cubic barium nickel antimonide BaNiSb (001) [No. 198], slab thickness = 13.6 Å by DFT (PBEsol) → E_surf 0.70 J/m²
tetragonal strontium manganese rhodium germanide SrMnRhGe₂ (100) [No. 119], slab thickness = 4.1 Å by DFT (r2SCAN) → DOS near EF (about ±0.2 eV) 0.634 states/eV per atom, spin polarization around the Fermi energy 1.01 %, maximum local spin moment 3.925 μ_B
orthorhombic TiGeTe₄ [No. 36], point defect Sb_Te (site 4 of 4), 1 in every 24 substituted by r2SCAN+D3(BJ) → substitution energy E_sub 0.69 eV
orthorhombic intermetallic Sr₄PdZn₃ [No. 25], point defect V_Zn⁰ (site 1 of 3), 32-site supercell by DFT (r2SCAN) → maximum change in position of a host atom 0.235 Å
orthorhombic Ti₂Ni₂GeSi [No. 26] by hybrid DFT (HSE06) → calculated band gap 0.00 eV
orthorhombic intermetallic Sc₂Co₂Zn [No. 71] by DFT (PBEsol) → lowest zone-center optical phonon frequency (negative if imaginary) 134.7 cm⁻¹
SrCa8Sb6 [R-3], neutral Ar interstitial, 30-atom cell by DFT (r2SCAN) → calculated largest spacing between adjacent energy levels near the Fermi level 1.370 eV, calculated gap between the highest occupied and lowest unoccupied levels 1.370 eV
GaSnBi [I4mm], (110) surface, 12.2 Å film by PBEsol+D3(BJ) (remark: doubtful) → DOS near EF (about ±0.2 eV) 0.439 states/eV per atom
hexagonal intermetallic YbZnSn (10-10) [No. 186], slab thickness = 4.0 Å by r2SCAN+SOC (remark: doubtful) → workfunction 3.82 eV
zinc-blende BeO (110), slab thickness = 8.1 Å by SevenNet-0 (machine-learned potential) → E_surf 1.32 J/m²
monoclinic Ca₂CoTeO₆ [No. 14] by DFT (r2SCAN) → maximum local spin moment 2.636 μ_B; vs experiment: ordered moment 2.37 μB (for Co, 2.2 K, neutron powder diffraction)
half-Heusler TiPtGe [F-43m], Ru substituting for Ti, 1 in 8 by DFT (r2SCAN) → substitution energy E_sub 4.24 eV
H-phase Ti₂AlN, point defect Ga_Al, 1 in every 8 substituted by OFR2 → DOS near EF (about ±0.4 eV) 0.440 states/eV per atom
rhombohedral intermetallic Ta₄W₃ [No. 166] by HISS → DOS near EF (about ±0.4 eV) 0.673 states/eV per atom
rhombohedral magnesium scandium hafnium oxide MgSc₂HfO₆ [No. 146], point defect Scᵢ⁰, 40-atom cell, chemical potentials of the pure elements by DFT (r2SCAN) → E_form 3.51 eV
monoclinic CaMnGe₂O₇ [No. 5], point defect V_O⁰ (site 2 of 4), 33-site supercell by DFT (PBEsol) → net spin magnetic moment per cell 9 μ_B, maximum local spin moment 2.750 μ_B
rhombohedral intermetallic HfPd₃ (0001) [No. 166], slab thickness = 11.5 Å by r2SCAN+D3(BJ) → DOS near EF (about ±0.2 eV) 0.213 states/eV per atom
orthorhombic intermetallic Mn₄Ga₄Al₃In [No. 44] by MACE-MPA-0 (machine-learned potential) → Voigt–Reuss–Hill shear modulus 52.10 GPa, Young's modulus E in the Hill approximation 128.5 GPa, maximum phonon frequency at Γ (simulation cell) 299.9 cm⁻¹, ΔE_mix vs. Amm2 MnGaAl and Amm2 MnGaIn 12.45 meV/atom, Poisson's ratio (Voigt–Reuss–Hill average) 0.233, isotropic aggregate VP 5.158 km s⁻¹
tetragonal vanadium boride V₃B₂ (101) [No. 127], slab thickness = 6.6 Å by hybrid DFT (HSE06) (remark: doubtful: it includes the strain energy of another functional's geometry) → E_surf 4.24 J/m²
tetragonal platinum aluminum silicide PtAl₄Si [No. 123], point defect Pt_Al⁰, 24-site supercell by HSE12s → DOS near EF (about ±0.4 eV) 0.263 states/eV per atom
tetragonal intermetallic La₂Zn₇Ga [No. 115], point defect V_Zn⁰ (site 5 of 5), 30-atom cell, chemical potentials of the pure elements by OFR2 (remark: doubtful: it includes the strain energy of another functional's geometry) → E_form 1.42 eV
Ti₅Al₂C₃ MAX phase, point defect Si_Al, 1 in every 8 substituted by DFT (PBEsol) → substitution energy E_sub -0.56 eV
full-Heusler Co₂FeAl, point defect Ga_Co, 1 in every 16 substituted by hybrid DFT (HSE06) → DOS near EF (about ±0.4 eV) 0.160 states/eV per atom, spin polarization around the Fermi energy 51.58 %, net spin magnetic moment per cell 44 μ_B, maximum local spin moment 3.251 μ_B
monoclinic Fe₂Zr₂CSi₂ [No. 12] by MVS → DOS near EF (about ±0.2 eV) 0.462 states/eV per atom